Calculated properties

LDA gives B2 ZrRu a mean atomic volume of 16.6 Å^3/atom. When ZrRu (Pm-3m) is measured, the volume is 17.21 Å³/atom (diffraction).

SevenNet-0 (machine-learned potential) predicts that MgIn3 [Cmmm] (remark: doubtful: it relaxed to a cell whose proportions differ from the given one's by over 8%) has a mean atomic volume of 25.7 Å^3/atom.

PET-OMat-S (machine-learned potential) gives orthorhombic Si₂As₂O [#36] (-1.5% biaxial strain in the (100) plane) a mean atomic volume of 20.4 Å^3/atom.

PET-OMAD-S+D3(BJ) (machine-learned potential) gives hexagonal InTe [#194] a mean atomic volume of 32.9 Å^3/atom. In the lab, InTe (Fm-3m) shows a volume of 29.22 Å³/atom (diffraction).